As measured, Tl4V2O7 (P-3m1) has a volume of 18.17 Å³/atom (293 K, diffraction). PBE predicts that Tl4V2O7 (space group P-3m1) has a volume per atom of 19 Å^3/atom.
Experimentally, CrN (Fm-3m) has a volume of 8.92 Å³/atom (diffraction). PBE predicts that CrN (space group I4/mmm) has a volume per atom of 9 Å^3/atom.